{"compound": "tungsten chromium platinum carbide (WCr2PtC)", "space_group": "P4/mmm, No. 123", "system": "(001) plane strained biaxially by +0.5%", "method": "PBEsol", "volume [Å^3/atom]": 12.2}
{"compound": "Al3CdBi intermetallic", "space_group": "P21/m, No. 11", "method": "r2SCAN", "electronic density of states near the Fermi level (within about 0.2 eV) [states/eV per atom]": 0.403}
{"compound": "Ca3In3Si2TaO14", "space_group": "P321, No. 150", "method": "MACE-MPA-0 (machine-learned potential)", "lowest zone-center optical phonon frequency (negative if imaginary) [1/cm]": -84.17}
{"compound": "lanthanum iron telluride (La2FeTe)", "space_group": "R-3m, No. 166", "system": "in the unit cell of La2GaTe", "method": "PBEsol", "polycrystalline longitudinal sound velocity [km s⁻¹]": 2.711, "polycrystalline shear wave velocity [km s⁻¹]": 1.207, "θD from the mean sound velocity [K]": 128.7}
{"compound": "lanthanum samarium rhodium silicide (LaSmRh4Si4)", "space_group": "Cmmm, No. 65", "system": "(010) plane strained biaxially by -0.5%", "method": "HSE06", "remark": "doubtful", "electronic density of states near the Fermi level (within about 0.2 eV) [states/eV per atom]": 0.329, "spin polarization near EF [%]": 0.12}
{"compound": "tin hydride (SnH4)", "space_group": "I-43m, No. 217", "method": "MACE-MPA-0+D3(BJ) (machine-learned potential)", "volume [Å^3/atom]": 22.0}
{"compound": "Cu3Au-type PtNi3", "method": "PBEsol", "net magnetic moment μ [μB per atom]": 0.62, "expt.": "saturation moment per atom 0.415 μB (Cu3Au type, 0 K, ordered state)"}
{"compound": "RhSn2 intermetallic", "space_group": "Cmce, No. 64", "system": "uniaxial strain ε = -2% along [100]", "method": "HSE12", "volume [Å^3/atom]": 19.9, "expt.": "unstrained RhSn2 (I4/mcm): volume 19.25 Å³/atom (diffraction)"}
{"compound": "samarium tantalum oxide (Sm6TaO12)", "space_group": "R-3, No. 148", "method": "SevenNet-l3i5 (machine-learned potential)", "lowest zone-center optical phonon frequency (negative if imaginary) [1/cm]": 82.29}
{"compound": "CS14", "space_group": "R-3m", "system": "at 0.5 GPa", "method": "r2SCAN+rVV10", "harmonic mean of the directional hole effective masses [m0]": 2.556}
{"compound": "palladium silver selenide (PdAg2Se)", "space_group": "Cmcm, No. 63", "system": "(001) plane strained biaxially by -0.75%", "method": "PBEsol", "electronic density of states near the Fermi level (within about 0.2 eV) [states/eV per atom]": 0.144, "energy difference ΔE with respect to the unstrained lattice [meV per atom]": 0.812, "mean in-plane stress (negative in compression) [GPa]": -0.994}
{"compound": "BaAg2SnSi", "space_group": "I4mm", "method": "PET-OMat-S (machine-learned potential)", "stiffness matrix element C44 [GPa]": 32.62, "νH": 0.283, "polycrystalline longitudinal sound velocity [km s⁻¹]": 3.608, "polycrystalline shear wave velocity [km s⁻¹]": 1.986, "θD from the mean sound velocity [K]": 225.9}
{"compound": "Sr3V2O8", "space_group": "R-3m", "system": "+3% biaxial strain in the (0001) plane", "method": "HSE06", "effective mass of electrons [m0]": 1.86}
{"compound": "lanthanum iridium cobalt oxide (LaIrCoO6)", "space_group": "P312, No. 149", "method": "HSE06", "net magnetic moment μ [μB per atom]": 0.33}
{"compound": "N2O", "space_group": "Pnma, No. 62", "system": "under 6 GPa pressure", "method": "rev-vdW-DF2", "volume [Å^3/atom]": 11.3}
{"compound": "InBAsSb", "space_group": "P4/mmm, No. 123", "method": "PBEsol", "electronic density of states near the Fermi level (within about 0.2 eV) [states/eV per atom]": 0.463, "Fermi velocity averaged over the Fermi surface [10⁵ m/s]": 9.999}